Task: estimate the AM05 result for orthorhombic distrontium stannate (Sr2SnO4) (Cmce, orthorhombic) (at 5 gigapascals).
Answer: cell volume per atom 14.4 Å^3/atom

Task: estimate the r2SCAN+SOC result for hexagonal BaRh3B2 (P6/mmm, hexagonal) (under biaxial strain of +2% in the (0001) plane).
Answer: cell volume per atom 14.5 Å^3/atom

Q: What does rVV10 give for monoclinic Zr4P2Se3S (Pm, monoclinic)?
A: The cell volume per atom is 22.5 Å^3/atom.

Q: What does PET-OMat-S+D3(BJ) (machine-learned potential) give for CdI2-type silicon(IV) sulfide?
A: The cell volume per atom is 17.9 Å^3/atom.
Measurements on SiS2 (I-42d) find a volume of 21.34 Å³/atom (diffraction).

Q: What does r2SCAN give for monoclinic Be2Cd2Se3Te (Pm, monoclinic)?
A: The cell volume per atom is 24.1 Å^3/atom.

Q: What does HISS give for monoclinic Ga3AlSbAs3 (Pm, monoclinic)?
A: The cell volume per atom is 23.9 Å^3/atom.

Q: What does PBEsol give for yttrium hypocarbide electride (R-3m, rhombohedral)?
A: The cell volume per atom is 22.3 Å^3/atom.
In experiments on it, the volume is 22.71 Å³/atom (diffraction).

Task: estimate the SCAN+rVV10 result for tetragonal Sc3ZnAl2 (P4/mmm, tetragonal).
Answer: cell volume per atom 18.7 Å^3/atom

Q: What does MACE-MPA-0 (machine-learned potential) give for orthorhombic ordered Ge0.5Si0.5O2 (Cmmm, orthorhombic) (under biaxial strain of -0.8% in the (010) plane)?
A: The cell volume per atom is 8.7 Å^3/atom.

Task: estimate the MACE-MPA-0 (machine-learned potential) result for tetragonal Rb2TlTaSe4 (I-42m, tetragonal).
Answer: cell volume per atom 35.2 Å^3/atom

Task: estimate the PET-OMat-S (machine-learned potential) result for ScHfZnIn (P4mm).
Answer: cell volume per atom 20.2 Å^3/atom

Q: What does r2SCAN give for Sc2O2Se (P-3m1) (-2% uniaxial strain along [0001])?
A: The cell volume per atom is 14.3 Å^3/atom.

Q: What does PET-OMAD-S (machine-learned potential) give for rhombohedral NaIrSe2 (R-3m, rhombohedral)?
A: The cell volume per atom is 20.1 Å^3/atom.

Q: What does PET-OMat-S+D3(BJ) (machine-learned potential) give for monoclinic ordered GaTe0.75Se0.25 (Pm, monoclinic)?
A: The cell volume per atom is 28.5 Å^3/atom.

Task: estimate the r2SCAN result for Ba3Sc2S6 (I4/mmm).
Answer: cell volume per atom 27.8 Å^3/atom

Task: estimate the MACE-MPA-0 (machine-learned potential) result for tetragonal ordered Fe3Sn0.5Ge0.5 (P4/mmm, tetragonal).
Answer: cell volume per atom 13.0 Å^3/atom